Calculated properties

N12 run on Co3Mn8Nb (#156) finished: volume = 11 A^3/atom
HSE03 run on ZnPt2Ge2 (#164), pressurized to 4 GPa finished: volume = 16 A^3/atom
HSE06 run on post-aragonite CaCO3 (Pmmn) finished: volume = 11 A^3/atom [experiment: CaCO3 (R-3c): volume = 12.22 Å³/atom (diffraction)]
MACE-MPA-0 (machine-learned potential) run on MoV2NiO6 (#146) (remark: not the ground state; doubtful: it relaxed to a cell whose proportions differ from the given one's by over 8%) finished: volume = 11 A^3/atom
r2SCAN run on HfIn2MgO6 (#148), -1% strain applied along the [1-100] axis finished: volume = 12 A^3/atom
PBEsol run on chalcopyrite CdSnAs2 (I-42d), -0.75% biaxial strain in the (110) plane finished: volume = 28 A^3/atom
PBEsol run on beta-platinum dioxide finished: volume = 11 A^3/atom
r2SCAN+D3(BJ) run on Pt3NbS8 (#164), biaxially strained by +3.6% in the (0001) plane finished: volume = 19 A^3/atom
HSE06 run on AlB2-type yttrium disilicide, -1% strain applied along the [0001] axis finished: volume = 19 A^3/atom [experiment: unstrained YSi2 (P6/mmm): volume = 17.71 Å³/atom (diffraction)]
r2SCAN+D3(BJ) run on SnHf2SSe5 (#156) finished: volume = 25 A^3/atom
PET-OMAD-S (machine-learned potential) run on Bi3In3Cu (#42) (remark: doubtful: it relaxed to a cell whose proportions differ from the given one's by over 8%) finished: volume = 25 A^3/atom
r2SCAN run on potassium pentaselenide (#12), pressurized to 1 GPa finished: volume = 28 A^3/atom